compound & symmetry & case & functional & mean atomic volume [A^3/atom] & observed \\
\hline
Ni₂Al₂Si & No. 10 & - & DFT (r2SCAN) & 13 & - \\
LaGdPt & No. 62 & - & DFT (r2SCAN) & 27 & - \\
SrLaScO₄ & No. 12 & - & DFT (r2SCAN) & 15 & - \\
BeGeN2 & I-42d & - & hybrid DFT (HSE06) & 9 & - \\
Sr₃InAs₃ & No. 62 & - & r2SCAN+rVV10 & 29 & - \\
CsUTiTe5 & Pmma & - & r2SCAN+rVV10 & 34 & - \\
Cs3NiO2(O2)2 & C2/m & - & r2SCAN+U & 25 & - \\
Na3LiGe2O6 & C2/m & - & DFT (r2SCAN) & 10 & - \\
NaMnSiO₄ & No. 62 & - & r2SCAN+U+rVV10 & 11 & - \\
Ba₂NiH₅ & No. 31 & - & DFT (r2SCAN) & 15 & - \\
BaLu₂O₄ & No. 227 & - & r2SCANh & 17 & - \\
Zr₅AlSb₃ & No. 193 & - & DFT (r2SCAN) & 21 & - \\
RuPd₂ & No. 129 & - & DFT (PBE) & 15 & - \\
CeRu₅Al₄ & No. 12 & spin-restricted & DFT (r2SCAN) & 15 & - \\
CeMg₃Al₃C₃ & No. 166 & - & DFT (r2SCAN) & 16 & - \\
silica & No. 91 & - & DFT (r2SCAN) & 14 & SiO2 (P3221): volume = 12.55 Å³/atom (diffraction) \\
LuPdP & No. 62 & - & DFT (r2SCAN) & 17 & - \\
TiVI₆ & No. 162 & - & r2SCAN+rVV10 & 35 & - \\
ScNiIr₂B & No. 127 & - & DFT (r2SCAN) & 13 & - \\
LiGd₂FeO₆ & No. 14 & - & DFT (PBE) & 11 & - \\
silver orthoborate & No. 167 & - & r2SCAN+rVV10 & 13 & volume = 13.59 Å³/atom (diffraction) \\
CoAlO3 & R3c & - & DFT (r2SCAN) & 8 & - \\
Sr2Pd2Al & Fdd2 & - & DFT (PBE) & 25 & volume = 24.52 Å³/atom (293 K, diffraction) \\
K₂Sr(O₂)₂ & No. 122 & - & DFT (r2SCAN) & 18 & - \\